| crystal | symmetry | system | lab value | functional | remark | result |
|---|---|---|---|---|---|---|
| LN | P4mm, no. 99 | - | - | HSE06+BSE | - | optical transition energy (median) 7.342 eV |
| InAl₄P₅ | R3m, no. 160 | - | - | r²SCAN | - | calculated E_g (direct) 2.478 eV |
| MgZn₂SeTe₂ | P3m1, no. 156 | +1.2% strain applied along the [0001] axis | - | revTPSS | - | calculated band gap 0.73 eV |
| WFeCoSi | F-43m, no. 216 | - | - | PET-OMat-S (machine-learned potential) | without LO-TO splitting | maximum zone-center phonon frequency (no LO-TO splitting) 273 cm^-1 |
| zinc indium selenide | P-42m, no. 111 | - | - | r²SCAN | - | formation energy from the elements -0.75 eV atom⁻¹ |
| TiAg | Pmma, no. 51 | +2.4% biaxial strain parallel to (010) | - | PBEsol | - | calculated band gap 0.00 eV |
| LiNbO3-type lithium metatantalate | - | - | band gap 4.53 eV (powder, diffuse reflectance) | DD-r²SCANH | - | calculated band gap 5.95 eV |
| dinitrogen monoxide | Pnma, no. 62 | at p = 2 GPa | - | evGW0@PBEsol | - | calculated E_g (direct) 10.72 eV |
| Hf₂TaAlC₄ | Pmmm, no. 47 | - | - | HSE06 | doubtful: it includes the strain energy of another functional's geometry | formation energy from the elements -0.60 eV atom⁻¹ |
| RhGaS | Pmn2₁, no. 31 | -1% strain applied along the [010] axis | - | PBEsol+DMFT | - | largest local d moment surviving at long times in the paramagnet 0.018 μ_B; maximum short-time (τ = 0) d-shell moment 1.213 μ_B |
| YAgTe2 | P-3m1 | - | - | WC | - | mean atomic volume 27.4 A^3/atom |
| WV2SiC4 | P3m1 | - | - | LDA | - | density of states within about 0.2 eV of the Fermi energy 0.613 states/eV per atom |
| CdHg₂S₃ | Cc, no. 9 | - | - | PBEsol | - | mean atomic volume 25.1 A^3/atom |
| TaSnSi₂CGe₃ | Cm, no. 8 | - | - | mBEEF | - | mean atomic volume 20.6 A^3/atom |
| Ta₂VIr₃Rh₃Zn₃ | Imm2, no. 44 | - | - | HSE06 | - | calculated band gap 0.00 eV |
| Ca3Mg3In2 | P-62m | - | - | r²SCAN | - | mean atomic volume 29.4 A^3/atom |
| Cs₂SrPb₂Se₄ | C2/m, no. 12 | -1.5% biaxial strain parallel to (001) | - | r²SCAN | - | maximum first-shell bond length around cesium 4.572 Å; (001) out-of-plane strain 1.089 % |
| Rb₂Ca₂SbBi | P4mm, no. 99 | - | - | SCAN | - | calculated band gap 1.60 eV |
| Zr2Co | I4/mcm | - | - | PBEsol+DMFT | - | largest local d moment surviving at long times in the paramagnet 0.156 μ_B; maximum short-time (τ = 0) d-shell moment 1.443 μ_B; quasiparticle mass renormalisation 1.131 |
| Hf₂NbSe₂Te₄ | P3m1, no. 156 | - | - | r²SCAN+D3(BJ) | - | minimum optical phonon frequency ω_min at the Γ point (imaginary modes negative) 18.22 cm^-1 |
| InBN₂ | P-4m2, no. 115 | +1.5% biaxial strain parallel to (110) | - | HSE06 | - | calculated band gap 1.78 eV |
| InAl₃PSb₃ | R3m, no. 160 | uniaxial [11-20] strain of -3%, laterally clamped | - | DD-r²SCANH+SOC | - | calculated E_g (direct) 0.969 eV |
| Si₁₃C | I-4m2, no. 119 | - | - | PET-OMat-S (machine-learned potential) | - | bulk modulus 95 GPa |
| C54 titanium digermanide | Fddd, no. 70 | - | - | r²SCAN+SOC | - | density of states within about 0.2 eV of the Fermi energy 0.334 states/eV per atom |